| formula | space group | system | theory | remark | result | observed |
|---|---|---|---|---|---|---|
| Au3TaS2Te2 | Cmm2, No. 35 | -2.4% biaxial strain in the (010) plane, other dimensions held | HSE06@PBE | - | computed smallest direct gap 1.867 eV | - |
| SnSSe | - | nanosheet, +2.4% biaxial strain in its plane | GGA-PBEsol | - | lowest optical phonon at the zone centre (negative if imaginary) 131.5 cm⁻¹ | - |
| AlGa3P4 | P-43m, No. 215 | +2.4% biaxial strain in the (001) plane | WC | - | mean electron mass 0.31 electron masses | - |
| BiSb5Te9 | - | nanosheet, +1% uniaxial strain along a shortest lattice vector | WC | - | electron affinity 4.35 eV | - |
| MoVS4 | P-6m2, No. 187 | +1% biaxial strain in the (0001) plane | PBE+D3(BJ) | - | strain normal to the (0001) plane -0.350 % | - |
| I-AuBr | - | +2% biaxial strain in the (110) plane | PBE+D3(BJ) | - | volume 28.2 Å³ per atom | unstrained AuBr (I41/amd): volume 27.85 Å³/atom (diffraction) |
| CsCl-type MgPd | - | +3% uniaxial strain along [001], other dimensions held | PET-MAD-S 1.6 (machine-learned potential) | without LO-TO splitting | top optical phonon 229 cm⁻¹ | - |
| Li2TaNbO6 | R-3, No. 148 | +2% biaxial strain in the (0001) plane | GGA-PBE | - | mean electron mass 0.61 electron masses | - |
| AgAlTe2 | P-3m1, No. 164 | +3% biaxial strain in the (0001) plane, other dimensions held | rSCAN | doubtful | density of states within about 0.2 eV of the Fermi level 0.083 states/eV per atom | - |
| Ti3HfCP3 | R3m, No. 160 | - | PBEsol+SOC | - | density of states within about 0.2 eV of the Fermi level 0.482 states/eV per atom | - |
| Li5Sb | R32 | +1.6% biaxial strain in the (0001) plane | GGA-PBE | - | density of states within about 0.2 eV of the Fermi level 0.408 states/eV per atom; energy relative to the unstrained cell 1.522 meV/atom; mean in-plane stress, positive in tension 0.848 GPa | - |
| In2ClBr | - | sheet, +1% biaxial strain in its plane | WC | - | mean electron mass 0.34 electron masses | - |